We ran PET-OMat-S (machine-learned potential) on trigonal Hg₃Se₂Te in P3m1, No. 156 and found that its bulk elastic modulus is 37 GPa.
We ran PBEsol on NaTaF6 in Fm-3m and found that its bulk elastic modulus is 24 GPa. As measured, it has a bulk modulus of 14.47 GPa (high-pressure powder diffraction).
When monoclinic Cu₂HgSiSTeSe₂ in Cm, No. 8 is calculated with PBEsol, the bulk elastic modulus is 68 GPa.
We ran PET-MAD-S 1.6+D3(BJ) (machine-learned potential) on hexagonal Na₂LiSb in P6₃/mmc, No. 194 and found that its bulk elastic modulus is 24 GPa.
When monoclinic La₆BiPSe₄ in C2/m, No. 12 is calculated with PBEsol, the bulk elastic modulus is 71 GPa.
When cubic Ba₂P in Fm3̄m, No. 225 is calculated with HISS+SOC, the bulk elastic modulus is 32 GPa.
We ran PBEsol on tetragonal ZrPtCoZn in I4̄m2, No. 119 and found that its bulk elastic modulus is 177 GPa.
When orthorhombic HfZr₇Si₄ in Amm2, No. 38 is calculated with PET-MAD-S 1.6 (machine-learned potential), the bulk elastic modulus is 111 GPa.
We ran PBEsol on tetragonal AlB₄N₅ in I4̄m2, No. 119 and found that its bulk elastic modulus is 332 GPa.
We ran HSE06 on cubic Sc₆Zn₂CO in Fm3̄m, No. 225 and found that its bulk elastic modulus is 103 GPa.
We ran HSE12s on orthorhombic WSi₃C₄ in Amm2, No. 38 and found that its bulk elastic modulus is 234 GPa.
When cubic Mn₃Co in Pm3̄m, No. 221 is calculated with LDA (remark: doubtful), the bulk elastic modulus is 333 GPa.
We ran PBEsol on monoclinic Mg₃VO₄ in P2/c, No. 13 and found that its bulk elastic modulus is 167 GPa.
When rhombohedral ScAuS₂ in R3m, No. 160 is calculated with MACE-MPA-0 (machine-learned potential), the bulk elastic modulus is 85 GPa.
We ran PBEsol on W2Ni6Mg3Zn in I4mm and found that its bulk elastic modulus is 150 GPa.
When tetragonal WPdNi₂Ge₂ in P4mm, No. 99 is calculated with HSE06, the bulk elastic modulus is 205 GPa.